Simulation summary

r²SCAN+rVV10 run on SnIn16As15 (I-43m), without spin polarization finished: formation energy from the elements = -0.3 eV/atom
r2SCAN run on PtCo15Mg16Ge16 (I-42m) finished: formation energy from the elements = -0.2 eV/atom
r2SCAN run on Sn3NiLi2O8 (P4332) finished: formation energy from the elements = -1.9 eV/atom
r²SCAN+U run on V12Sr16O39 (P-1) finished: formation energy from the elements = -3.0 eV/atom
r2SCAN run on Cu16PtNi47 (I4/mmm) finished: formation energy from the elements = 0.1 eV/atom
r²SCAN+rVV10 run on Ag16Hg8CrSn7Se8S24 (Cm) finished: formation energy from the elements = -0.3 eV/atom
r²SCAN+rVV10 run on Rh2VTe2 (Pnma) finished: formation energy from the elements = -0.4 eV/atom
r2SCAN run on NiLiO2 (C2/m) finished: formation energy from the elements = -1.5 eV/atom [observed: NiLiO2 (R-3m): formation enthalpy = -593.2 kJ/mol (powder, 298 K, high-temperature oxide melt drop solution calorimetry)]
r²SCAN+rVV10 run on BeZn2O3 (Cmc21) finished: formation energy from the elements = -2.1 eV/atom
r²SCANh run on SrHg16Cd15O32 (C2/m) finished: formation energy from the elements = -0.9 eV/atom
r²SCAN+rVV10 run on Sr4Ba3O7 (R-3m) finished: formation energy from the elements = -2.9 eV/atom
r2SCAN run on TmIr2 (Fd-3m) finished: formation energy from the elements = -0.9 eV/atom
r²SCAN+rVV10 run on Al15NiSb12As4 (R3m) finished: formation energy from the elements = -0.2 eV/atom
r²SCAN+rVV10 run on GdThTe6 (Amm2) finished: formation energy from the elements = -1.1 eV/atom
r2SCAN run on NbLi7O6 (R3) finished: formation energy from the elements = -2.3 eV/atom
r²SCAN+rVV10 run on RuSn15Te16 (R3m) finished: formation energy from the elements = -0.2 eV/atom
r²SCANh run on Mo2Sc18SeO36 (P-3) finished: formation energy from the elements = -3.4 eV/atom
r²SCAN+rVV10 run on AgKPS3 (C2/m) finished: formation energy from the elements = -0.7 eV/atom
r2SCAN run on Hg2ZnTe3 (Cc) finished: formation energy from the elements = -0.3 eV/atom
r2SCAN run on Eu2Co2I (P63/mmc) finished: formation energy from the elements = -0.6 eV/atom
r²SCAN+U run on V2FeAgO7 (P-1) finished: formation energy from the elements = -1.9 eV/atom
r²SCAN+rVV10 run on H12O4HfTaF12 (P-1) finished: formation energy from the elements = -2.1 eV/atom
r²SCAN+rVV10 run on Ba3In2Sb4 (Pnnm) finished: formation energy from the elements = -0.9 eV/atom
r2SCAN run on WRu4Ga3 (R-3m) finished: formation energy from the elements = -0.3 eV/atom
HSE06 run on AlLaCaO4 (C2/m) finished: formation energy from the elements = -3.3 eV/atom
rev-vdW-DF2 run on ZrTe2S (P21/m) finished: formation energy from the elements = -0.9 eV/atom
r2SCAN run on ZnBeSi2As4 (I-4) finished: formation energy from the elements = -0.3 eV/atom
r²SCAN+rVV10 run on Au3LaSi2 (Cmcm) finished: formation energy from the elements = -0.6 eV/atom
r2SCAN run on Mg2IrSn (F-43m) finished: formation energy from the elements = -0.3 eV/atom
r2SCAN run on GaHo2Se (Cmcm) finished: formation energy from the elements = -1.4 eV/atom
r2SCAN run on TcNb2 (I4/mmm) finished: formation energy from the elements = -0.3 eV/atom
r2SCAN run on CoS (F-43m) finished: formation energy from the elements = -0.5 eV/atom [observed: CoS (P63/mmc): formation enthalpy = -19.3 kcal/mol (298 K)]